First-principles data

formula & space group & case & method & volume per atom [A^3/atom] & measured \\
\hline
tetragonal LaPdSi & I4_1md, #109 & +0.75% [110] uniaxial strain & OFR2 & 21.9 & - \\
tetragonal GaPO4 & I-4, #82 & +0.5% [110] uniaxial strain & MACE-MPA-0 (machine-learned potential) & 16.1 & unstrained GaPO4 (P3121): volume = 12.74 Å³/atom (293 K, diffraction) \\
zircon-type HfSiO4 & - & -1% (100) biaxial strain & PET-MAD-S 1.6 (machine-learned potential) & 10.6 & unstrained HfSiO4 (I41/amd): volume = 10.73 Å³/atom (diffraction) \\
monoclinic Y4Si3Ge5 & C2, #5 & - & DFT-HSE06 & 20.7 & - \\